| crystal | space group | case | functional | result | measured |
|---|---|---|---|---|---|
| Cs$_{3}$CoBr$_{5}$ | I4/mcm, no. 140 | (001) plane strained biaxially by +1% | DFT (PBE) | lattice parameter along the a axis 9.992 Å; cell length c 15.14 Å; mass density 3.766 g/cm^3; average nearest-neighbor distance 2.982 Å; d$_{min}$(Co–first shell) 2.400 Å; distance from Co to its farthest first-shell neighbor 2.400 Å | unstrained Cs3CoBr5 (I4/mcm): a = 9.46, c = 15.04 Å (single crystal, 4.2 K, single-crystal neutron diffraction) |
| Ti$_{2}$Sn$_{2}$S$_{7}$Se | P3m1, no. 156 | - | rev-vdW-DF2 | calculated band gap E$_{g}$ 0.00 eV | - |